First-principles data

We ran LDA (VWN) on demicheleite-(Br) (BiSBr) in Pnma and found that its theoretical band-gap energy is 1.7 eV. In experiments on BiSBr (Pnma), the band gap is 1.95 eV (experimental value quoted from Springer Materials).
When Fe3Sn in Pm-3m is calculated with CHGNet 0.3.0 (machine-learned potential), the isotropic shear modulus μ (Hill approximation) is 30.02 GPa, the modulus of elasticity (Hill average) is 82.37 GPa, the elastic constant C11 is 132.2 GPa, the elastic constant C12 is 94.71 GPa, the elastic constant C44 is 41.20 GPa and the VRH Poisson's ratio is 0.372.
We ran rSCAN on AuNa2 in I4/mcm (remark: doubtful: it includes the strain energy of another functional's geometry) and found that its E_f is -0.3 eV atom⁻¹.
When Ga3NPAs in Cm ((001)-plane biaxial strain: -2%) is calculated with PBEsol, the mean atomic volume is 17 Å3/atom.
We ran LDA on monoclinic InSe (remark: doubtful: it includes the strain energy of another functional's geometry) and found that its E_f is -0.5 eV atom⁻¹. Experiment gives InSe (phase not stated) a formation enthalpy of -118 kJ/mol (298.15 K).
We ran PBE on Zn2SeTe in R3m and found that its isotropic shear modulus μ (Hill approximation) is 24.24 GPa, its modulus of elasticity (Hill average) is 62.35 GPa, its elastic constant C11 is 85.51 GPa, its elastic constant C12 is 31.76 GPa and its elastic constant C13 is 27.36 GPa.
We ran PBE+D3(BJ) on TaMoS4 in P-6m2 (at 6 GPa) and found that its D(E) averaged from about 0.2 eV below to about 0.2 eV above EF is 0.399 states/eV per atom.
When AgK5S3 in P-62m is calculated with HSE06@PBE, the theoretical minimum direct band gap is 2.146 eV.
We ran GFN1-xTB (tight binding) on In3P2As in P3m1 ((0001)-plane biaxial strain: +1%) and found that its mean atomic volume is 27 Å3/atom.
We ran PBEsol0 on YIn2ScN4 in P3m1 and found that its theoretical minimum direct band gap is 2.361 eV.
We ran PBE on AlGa2In2Sb5 in Imm2 and found that its mean atomic volume is 33 Å3/atom.
We ran WC on beta-Ga2O3 in C2/m and found that its mean atomic volume is 11 Å3/atom. In the lab, Ga2O3 (C2/m) shows a volume of 10.44 Å³/atom (273 K, diffraction).
When Ni2PtZrSi4 in Pm (under 16 GPa pressure) is calculated with PBEsol, the D(E) averaged from about 0.2 eV below to about 0.2 eV above EF is 0.281 states/eV per atom.
When FeBi2YO6 in R3 is calculated with PBEsol, the largest on-site spin moment is 3.912 Bohr magnetons.
When TiN is calculated with TPSS, the D(E) averaged from about 0.2 eV below to about 0.2 eV above EF is 0.417 states/eV per atom and the average vF is 7.145 10⁵ m/s.
We ran optB88-vdW on Co2PdPtSi4 in Pm (uniaxially strained by -3% along [010], zero transverse strain) and found that its electronic DOS g(EF) is 0.279 states/eV per atom.
When GeSi7 in R3m ((0001)-plane biaxial strain: -1.5%) is calculated with PBEsol, the strain perpendicular to the (0001) plane is 0.696 %.
We ran PBE on Pb4SiGe5 in Imm2 and found that its E_f is 0.3 eV atom⁻¹.
When zincblende CuI is calculated with LDA, the theoretical band-gap energy is 1.0 eV. Measurements on it find a band gap of 2.95 eV.
We ran rigid-ion Morse (force field) on Zn5MgO6 in Cm (+2.4% [100] uniaxial strain) and found that its mean atomic volume is 12 Å3/atom.
When MoW3Se8 in P-6m2 is calculated with HSE06@PBE, the theoretical band-gap energy is 1.3 eV.
We ran PBE on GaInPSb in R3m and found that its D(E) averaged from about 0.2 eV below to about 0.2 eV above EF is 0.160 states/eV per atom and its average vF is 3.631 10⁵ m/s.
We ran r2SCAN on LuInSi2O7 in C2 and found that its directional harmonic mean hole mass ⟨1/mh*⟩⁻¹ is 3.084 mₑ.
When Ga4Te2SeS in P3m1 (P3m1 ordered phase, 12% dissimilar pairs) is calculated with PET-MAD-S 1.6+D3(BJ) (machine-learned potential), the E − E(P3m1 order, 25% unlike pairs) is -0.391 meV/atom.
We ran mBJ on Si5GeN8 in Pm and found that its directional harmonic mean hole mass ⟨1/mh*⟩⁻¹ is 1.462 mₑ.
We ran LDA on ZrTiSi2 in Pmmm and found that its cell parameter a is 3.720 Å, its b-axis lattice constant is 3.840 Å, its c-axis length is 4.324 Å, its ρ_calc is 5.250 g/cm³ and its mean NN distance is 2.673 Å.
We ran PET-OMat-S (machine-learned potential) on L12 TiNi3 in Pm-3m and found that its E_f is -0.5 eV atom⁻¹. Experimentally, TiNi3 (P63/mmc) has a formation enthalpy of -0.454 eV/atom (solution calorimetry in liquid Al).
We ran r2SCAN on YGe2SbTe5 in P3m1 and found that its theoretical band-gap energy is 0.5 eV.
When BP in P-6m2 ((0001)-plane biaxial strain: -1%) is calculated with rev-vdW-DF2, the theoretical minimum direct band gap is 0.773 eV. In the lab, BP (F-43m) shows a smallest direct gap of 4.25 eV (film, photo- and electroreflectance).
When Ti2HfO6 in I4/mmm is calculated with LDA, the theoretical band-gap energy is 1.2 eV.
When Fe3Y3Ge2Si in P6_3/mmc is calculated with PBE, the cell parameter a is 4.149 Å and the c-axis length is 22.66 Å.
When ScMgGe in P63/mmc is calculated with PET-OMAD-S (machine-learned potential), the E_f is -0.5 eV atom⁻¹.